DFT results

rev-vdW-DF2 run on In2AlSb3 (space group Cm) finished: mean atomic volume = 34.3 Å³ per atom
PBEsol run on PtRu2Ni (space group P-6m2) finished: mean atomic volume = 13.1 Å³ per atom
PBE+D3(BJ) run on S6 Sn2 Ti1 (space group P-3m1), (0001) in-plane biaxial strain of -0.8% finished: mean atomic volume = 20.9 Å³ per atom
PBE run on rock-salt lithium chloride finished: mean atomic volume = 17.1 Å³ per atom [measured: volume 17.00 Å³/atom (diffraction)]
PET-OMAD-S (machine-learned potential) run on Pb4AsTe2Br (space group P-1), C2/m order finished: mean atomic volume = 31.6 Å³ per atom
PET-OMat-S+D3(BJ) (machine-learned potential) run on chalcopyrite lithium indium disulfide (space group I-42d) finished: mean atomic volume = 22.1 Å³ per atom [measured: LiInS2 (Pna21): volume 22.43 Å³/atom (diffraction)]
r2SCAN run on alpha-Sn (space group Fd-3m) finished: mean atomic volume = 35.4 Å³ per atom [measured: volume 34.19 Å³/atom (diffraction)]
LDA run on C1 Ge2 O6 (space group C2) finished: mean atomic volume = 10.6 Å³ per atom